In the lab, CaCu3Ge4O12 (Im-3) shows an ordered moment of 1.1 μB (polycrystal, for Cu, 5 K, SQUID saturation magnetization per Cu).
Q: What does r2SCAN+rVV10 give for CaCu3Ge4O12 (Im-3)?
A: The max. atomic spin moment m_s is 0.685 μB.

Q: What does DFT-PBEsol give for CaNi₂F₆ (C2/m)?
A: The max. atomic spin moment m_s is 1.693 μB and the median energy of optical transitions is 11.12 eV.

Q: What does DFT-r2SCAN give for Na₄NpO₅ (I4/m)?
A: The max. atomic spin moment m_s is 0.977 μB.

Q: What does SCAN+rVV10 give for Fe6Nb6SO23 (P1) (remark: not the ground state)?
A: The max. atomic spin moment m_s is 4.133 μB.

Q: What does DFT-HSE06 give for a (001) film of NiGaO3 (about 9 Å thick ({0001} on the underlying hexagonal axes), with Al for the outermost Ga)?
A: The max. atomic spin moment m_s is 1.717 μB.

Task: estimate the HSEsol result for the (0 1 0) face of La₂ScTiO₆ (P2₁/c) (11.3 Å thick).
Answer: max. atomic spin moment m_s 0.705 μB

Task: estimate the DFT-PBEsol result for a slab cut parallel to the (0001) plane of Gd₂O₃ (t ≈ 12 Å, outermost O atoms replaced with Se).
Answer: max. atomic spin moment m_s 6.777 μB

Task: estimate the TASK result for Ba₄CeMn₃O₁₂ (R-3m) (remark: not the ground state).
Answer: max. atomic spin moment m_s 3.028 μB

Task: estimate the r2SCAN+rVV10 result for the (1 1 0) face of RbKMnF₆ (F-43m) (8.8 Å thick).
Answer: max. atomic spin moment m_s 2.561 μB

In experiments on NaNiF3 (perovskite, Pnma), the ordered moment is 2.2 μB (for Ni, neutron diffraction).
Task: estimate the OFR2 result for NaNiF3 (Cmcm) (remark: not the ground state).
Answer: max. atomic spin moment m_s 1.699 μB

Task: estimate the r2SCAN+rVV10 result for FrMnO₆At (P312) (remark: not the ground state).
Answer: max. atomic spin moment m_s 2.552 μB

Task: estimate the r2SCAN+D3(BJ)-ATM result for the (1 0 0) face of Cs₂IrClBr₅ (I4mm) (11.0 Å thick).
Answer: max. atomic spin moment m_s 0.637 μB